| Compound | Symmetry | Case | experiment | Theory | Remark | Result |
|---|---|---|---|---|---|---|
| Sc₂SSe₂ | #71 | +3% biaxial (001) strain at constant perpendicular cell length | - | DFT-LDA | - | theoretical minimum direct energy gap 1.098 eV |
| 3R-InSe | - | sheared by +4.5% between the [11̄00] and [0001] axes | unstrained InSe (rhombohedral, R3m): smallest direct gap = 1.35 eV | DD-RSH-CAM | - | theoretical minimum direct energy gap 1.459 eV |
| SrNbNO₂ | #108 | uniaxial [110] strain of -1% | unstrained SrNbNO2 (perovskite, I4/mcm): band gap = 1.8 eV (powder, UV-vis diffuse reflectance spectroscopy) | HSE | - | theoretical minimum direct energy gap 3.022 eV; total energy per atom referenced to zero strain 1.015 meV atom⁻¹; σ_uniaxial (tensile > 0) -2.470 GPa |
| Al₄N₃P | #6 | +1.5% (001) biaxial strain | - | HSE | - | theoretical minimum direct energy gap 1.483 eV; total energy per atom referenced to zero strain 5.290 meV atom⁻¹; average in-plane stress (tensile positive) 4.483 GPa |
| Ga4B2N4AsP | Cm | - | - | r²SCAN | - | theoretical minimum direct energy gap 1.338 eV |
| AlAsO₄ | #4 | in the unit cell of AlPO₄ | - | MGGAC | - | theoretical minimum direct energy gap 5.674 eV |
| BaAl₂B₂O₇ | #155 | - | optical gap = 6.19 eV | r²SCAN | - | theoretical minimum direct energy gap 3.095 eV |
| TlCdSbCl6 | P312 | - | - | evGW0@PBEsol | - | theoretical minimum direct energy gap 4.822 eV |
| Mg₂CdHgSe₄ | #6 | +0.5% (100) biaxial strain | - | DFT-LDA | - | theoretical minimum direct energy gap 0.711 eV |
| Ga₃PAsSb | #44 | in the unit cell of Al₃PAsSb | - | HSE | - | theoretical minimum direct energy gap 1.004 eV |
| AuAlS2 | R-3m | - | - | SCAN | - | theoretical minimum direct energy gap 2.321 eV |
| BaHfP2O8 | P-3m1 | +1.5% biaxial strain in the (0001) plane, other dimensions held | - | revPBE0 | - | theoretical minimum direct energy gap 6.983 eV |
| NaLiGa₂Se₄ | #82 | - | - | DD-RSH-CAM | - | theoretical minimum direct energy gap 3.674 eV |
| BeAg2SnTe4 | I-42m | - | - | HSE | doubtful | theoretical minimum direct energy gap 0.320 eV |
| ScAlN₂ | #115 | +1% (001) biaxial strain | - | LC-ωPBE | - | theoretical minimum direct energy gap 9.437 eV |
| BaMgPO₄F | #15 | - | - | r²SCAN | - | theoretical minimum direct energy gap 6.044 eV |